Calculations on argutite (germanium dioxide) with HSE06@PBE yield a calculated VBM–CBM gap of 2.96 eV. Experimentally, GeO2 (P42/mnm) has an optical gap of 5.35 eV (rutile, direct-allowed transition).
With DFT (PBEsol), we obtain for Ge3Si5 (Amm2) (+1% biaxial strain in the (100) plane) a softest optical mode frequency at q = 0 (negative if unstable) of 75.79 cm⁻¹.
With HSE06@PBE, we obtain for NaZnP (P4/nmm) (+1.5% uniaxial strain along [001]) a calculated min. direct gap of 1.783 eV.
With DFT (PBEsol), we obtain for MgCd₂ZnO₄ (Cm, #8) a directionally averaged hole effective mass (harmonic mean) of 0.341 m₀.
With PBE+D3(BJ), we obtain for Ge₂SiN₄ (Cc, #9) (-1.5% biaxial strain in the (001) plane, other dimensions held) an electron effective mass m* of 0.32 m₀.
Calculations on hexagonal cesium cadmium bromide (+3.6% shear strain between [11-20] and [1-100]) with HSE06@PBE yield a calculated VBM–CBM gap of 3.96 eV. Experiment gives unstrained CsCdBr3 (P63/mmc) an optical gap of 4.1 eV (experimental value quoted from earlier work).
Calculations on a sheet of Sb with DFT (r2SCAN) yield a mean nearest-neighbour distance of 2.870 Å, a thickness t measured between outermost atomic centres of 1.625 Å, a cell parameter a of 4.097 Å and a ⟨dNN⟩ (Sb site, 3-fold coordination) of 2.870 Å.
Calculations on CsCl-type ruthenium monosilicide (at 6 GPa) with DFT (PBE) (remark: doubtful) yield a density of states within about 0.2 eV of the Fermi energy of 0.114 states/eV per atom.
Calculations on B2 NiMn (Pm-3m, #221) (-1.5% uniaxial strain along [111]) with MEAM (force field) yield a strain-induced change in total energy of 1.953 meV atom⁻¹ and a uniaxial stress (+ tensile, − compressive) of -3.615 GPa.
Calculations on MgZnFe2F10 (C2) with DFT (PBEsol) (remark: not the ground state) yield a calculated VBM–CBM gap of 0.89 eV.
Calculations on a sheet of Hf₃TiS₈ (-1% biaxial strain in its plane) with DFT (r2SCAN) yield an ionization potential of 6.50 eV.
With PBE+D3(BJ), we obtain for Mo₄Te₃S₅ (Cm, #8) (-1% biaxial strain in the (100) plane) a distance from Mo to its farthest first-shell neighbor of 2.722 Å and a perpendicular strain ε⊥ along the (100) normal of 0.434 %.